First-principles data

At the r2SCAN level, Bi on the Sb site (Bi_Sb) in Cu3SbTe4 in Pmn2_1, orthorhombic (site fraction 1/4) shows a lattice constant a of 8.565 Å, a lattice constant b of 7.368 Å, a lattice constant c of 7.106 Å, a mean distance from the doped site to its 4 nearest neighbours of 2.972 Å and a change in volume per atom of 0.650 %.
At the r²SCAN+rVV10 level, Hf3Te2 in I4/mmm, tetragonal shows a lattice constant a of 3.684 Å and a lattice constant c of 18.24 Å. In experiments on Hf3Te2 (I4/mmm), a = 3.684, c = 17.901 Å (cell quoted from ICSD entry 75936).
According to r2SCAN, Mn substituting for Ti (next to 2 Ge, 2 Mo, 3 Si and 4 Ti) in Ti5Mo5Ge3Si3 in Cm (1 in 10) has a lattice constant a of 9.094 Å, a lattice constant b of 9.102 Å, a lattice constant c of 7.348 Å, a mean distance from the doped site to its 11 nearest neighbours of 2.808 Å and a change in volume per atom of -0.337 %.
At the r2SCAN level, Zn on the Ag site (Zn_Ag) in chalcopyrite silver gallium sulfide in I-42d, tetragonal (dopant: Zn, 12.5%) shows a lattice constant a of 5.716 Å, a lattice constant c of 10.54 Å, a mean distance from the doped site to its 4 nearest neighbours of 2.402 Å and a change in volume per atom of 0.200 %.
At the r2SCAN level, S on the P site (S_P) (site 2 of 3) in Cu4P3Se4 in P-1, triclinic (site fraction 1/12) shows a lattice constant a of 6.412 Å, a lattice constant b of 7.057 Å, a lattice constant c of 10.82 Å, a mean distance from the doped site to its 4 nearest neighbours of 2.396 Å and a change in volume per atom of 0.549 %.
At the r2SCAN level, Bi on the S site (Bi_S) (next to 2 Cu and 2 Ge) in copper germanium sulfide in Imm2, orthorhombic (site fraction 1/15) shows a lattice constant a of 3.788 Å, a lattice constant b of 11.16 Å, a lattice constant c of 5.359 Å, a mean distance from the doped site to its 4 nearest neighbours of 2.650 Å and a change in volume per atom of 3.192 %.
According to PBEsol, InAlSe2 in P-1, triclinic has a lattice constant a of 6.141 Å, a lattice constant b of 6.292 Å, a lattice constant c of 6.855 Å, a density of 4.814 g/cm³, a mean distance to the nearest neighbour of 2.563 Å and a shortest distance between two atoms of 2.404 Å.
According to r2SCAN, InGa2Al5N8 in C222, orthorhombic has a lattice constant a of 8.958 Å, a lattice constant b of 8.967 Å and a lattice constant c of 4.474 Å.
At the PBEsol level, UPt2Si2 in Fmmm, orthorhombic shows a lattice constant a of 5.556 Å, a lattice constant b of 5.782 Å and a lattice constant c of 10.28 Å.
According to PBEsol, Mg2Y6C in C2/m, monoclinic has a lattice constant a of 12.03 Å, a lattice constant b of 6.986 Å, a lattice constant c of 6.967 Å, a density of 4.129 g/cm³, a mean distance to the nearest neighbour of 2.589 Å and a β of the conventional cell of 125.3 °.
According to r2SCAN, S on the N site (S_N) (site 1 of 4) in Hf4ZrCN4 in I4mm, tetragonal (site fraction 1/20) has a lattice constant a of 3.241 Å, a lattice constant c of 23.01 Å, a mean distance from the doped site to its 6 nearest neighbours of 2.457 Å and a change in volume per atom of 1.913 %.
At the HSE06+D3 level, Y2CBr2 in R-3m, rhombohedral shows a lattice constant a of 3.741 Å, a lattice constant c of 29.62 Å, a density of 4.852 g/cm³, a mean distance to the nearest neighbour of 2.674 Å and a mean spacing of the layers of 9.875 Å. Experiment gives it a = 3.755, c = 29.125 Å (3-layer polytype).
At the r2SCAN level, Mn substituting for V in corundum-type V2O3 in R-3c (6.25% Mn) shows a lattice constant a of 4.986 Å, a lattice constant c of 13.96 Å, a mean distance from the doped site to its 6 nearest neighbours of 2.108 Å and a change in volume per atom of 0.136 %.
At the PBEsol level, Au on the Co site (Au_Co) in L21 MnCo2Al (site fraction 1/16) shows a lattice constant a of 5.676 Å, a mean distance from the doped site to its 8 nearest neighbours of 2.555 Å and a change in volume per atom of 2.733 %.
At the r2SCAN level, Ge substituting for Al (site 2 of 7) in Ni4Cu3Al7 in Amm2 (14.3% Ge) shows a lattice constant a of 2.934 Å, a lattice constant b of 4.101 Å, a lattice constant c of 28.65 Å, a mean distance from the doped site to its 8 nearest neighbours of 2.497 Å and a change in volume per atom of 0.982 %.
According to rVV10, Nb3WS8 in Cm has a lattice constant a of 5.771 Å, a lattice constant b of 3.332 Å and a lattice constant c of 24.50 Å.
At the r2SCAN level, YZr2N3 in P-3m1, trigonal shows a lattice constant a of 3.301 Å and a lattice constant c of 8.122 Å.
According to r2SCAN, RhPd8 in I4/mmm has a lattice constant a of 8.278 Å, a lattice constant c of 3.898 Å, a density of 11.86 g/cm³, a mean distance to the nearest neighbour of 2.743 Å and a mean distance from Pd to its 12 nearest neighbours of 2.760 Å.
At the r2SCAN level, N on the C site (N_C) in Sc4CSn2 in I4/mmm, tetragonal (site fraction 1/5) shows a lattice constant a of 4.440 Å, a lattice constant c of 14.92 Å, a mean distance from the doped site to its 6 nearest neighbours of 2.239 Å and a change in volume per atom of -0.702 %.
According to PBEsol, a thin film exposing the (110) face of PtAu3 (around 8 Å thick, {100} surface in the parent cubic setting) has a lattice constant a of 4.072 Å, a lattice constant b of 8.050 Å, a mean distance to the nearest neighbour of 2.792 Å and a height between the outermost atoms of 6.171 Å.
According to r2SCAN, Al substituting for Pt in TaPt in Pmma (1 in 16) has a lattice constant a of 4.642 Å, a lattice constant b of 2.782 Å, a lattice constant c of 5.018 Å, a mean distance from the doped site to its 12 nearest neighbours of 2.841 Å and a change in volume per atom of 0.030 %.
At the r2SCAN level, ZrMnGe2 in P4/nmm, tetragonal shows a lattice constant a of 3.753 Å, a lattice constant c of 9.536 Å, a density of 7.206 g/cm³, a mean distance to the nearest neighbour of 2.610 Å and a shortest distance between two atoms of 2.484 Å.
At the r2SCAN level, BaMgLaRuO6 in I-4, tetragonal (remark: not the ground state) shows a lattice constant a of 5.605 Å and a lattice constant c of 8.062 Å.
At the r2SCAN level, Sb on the Ti site (Sb_Ti) in Ag3TiF7 in R3m, rhombohedral (site fraction 1/4) shows a lattice constant a of 7.238 Å, a lattice constant c of 9.807 Å, a mean distance from the doped site to its 7 nearest neighbours of 2.035 Å and a change in volume per atom of 2.020 %.